{"formula": "BiGa₂SbTe₆", "case": "2D sheet, in-plane strain: +1.5%, biaxial", "xc": "DFT-PBE", "total energy per atom referenced to zero strain [meV per atom]": 2.520, "mean in-plane 2D stress (positive = tensile) [N/m]": 0.913}
{"formula": "CuAu-ordered GaAs₀.₅Sb₀.₅", "xc": "PET-OMAD-S+D3(BJ) (machine-learned potential)", "volume [Å³ per atom]": 24.7}
{"formula": "ordered Ga₀.₅Al₀.₅P", "sg": "Pmc2₁", "case": "+1.12% shear, axes [010] and [001]", "xc": "DFT-PBE", "hole effective mass m_h* harmonically averaged over directions [m_0]": 0.340, "total energy per atom referenced to zero strain [meV per atom]": 0.324, "shear stress component [GPa]": 0.442}
{"formula": "Co₃Pd₂", "sg": "I4/mmm", "case": "FM spin arrangement", "xc": "SCAN", "density of states within about 0.4 eV of the Fermi energy [states/eV per atom]": 0.704, "spin polarization P close to the Fermi level [%]": -61.56, "largest atomic spin magnetic moment [Bohr magnetons]": 2.127}
{"formula": "Fe₃O₆S", "sg": "R3", "xc": "DFT-PBEsol", "volume [Å³ per atom]": 11.7}
{"formula": "CdHgSe₃Zn", "sg": "Imm2", "xc": "Stillinger-Weber (force field)", "volume [Å³ per atom]": 26.1}
{"formula": "C₄HfSi₃", "sg": "P3m1", "case": "at the lattice parameters of TiSi₃C₄", "xc": "DFT-PBEsol", "calculated minimum direct band gap [eV]": 0.836}
{"formula": "C₂HfSi", "sg": "R3m", "xc": "DFT-PBE", "remark": "doubtful", "hole effective mass m_h* harmonically averaged over directions [m_0]": 1.348}
{"formula": "enargite (AsCu₃S₄)", "case": "under biaxial strain of +0.5% in the (001) plane", "xc": "PET-OMat-S (machine-learned potential)", "volume [Å³ per atom]": 18.7, "expt.": "unstrained AsCu3S4 (Pmn21): volume = 18.27 Å³/atom (diffraction)"}
{"formula": "IrGe", "sg": "Pnma", "case": "+0.5% biaxial strain in the (001) plane", "xc": "optB88-vdW", "volume [Å³ per atom]": 16.4, "expt.": "unstrained IrGe (Pnma): volume = 15.37 Å³/atom (diffraction)"}
{"formula": "ZrNbCrN3", "sg": "Imm2", "xc": "DFT-PBEsol", "volume [Å³ per atom]": 10.3}
{"formula": "ordered In₀.₇₅Ga₀.₂₅Se₀.₅S₀.₅", "sg": "R3m", "xc": "MACE-MPA-0+D3(BJ) (machine-learned potential)", "lowest optical phonon frequency at Γ (imaginary shown as negative) [cm^-1]": 20.66}
{"formula": "ordered Cd₀.₅Zn₀.₅Sn₂O₅", "sg": "Amm2", "case": "under biaxial strain of +1% in the (010) plane", "xc": "MACE-MPA-0 (machine-learned potential)", "volume [Å³ per atom]": 14.2}
{"formula": "BiS₃Sb", "case": "2D sheet", "xc": "DFT-PBEsol", "length of lattice vector a [angstrom]": 3.827, "lattice constant b [angstrom]": 14.12, "mean nearest-neighbour (NN) spacing [angstrom]": 2.553, "out-of-plane distance between the outermost atoms [angstrom]": 6.636}
{"formula": "B2 TiZn", "sg": "Pm-3m", "xc": "DFT-PBE", "G_H [GPa]": 49.53, "Young's modulus (Voigt–Reuss–Hill average) [GPa]": 129.7, "elastic tensor component C11 [GPa]": 135.2, "elastic tensor component C12 [GPa]": 102.0, "elastic tensor component C44 [GPa]": 98.71, "isotropic Poisson ratio (VRH)": 0.309}
{"formula": "hexagonal diamond (carbon)", "case": "under biaxial strain of +2% in the (0001) plane", "xc": "MACE-MPA-0 (machine-learned potential)", "volume [Å³ per atom]": 6.0, "expt.": "unstrained C (P63/mmc): volume = 5.56 Å³/atom (diffraction)"}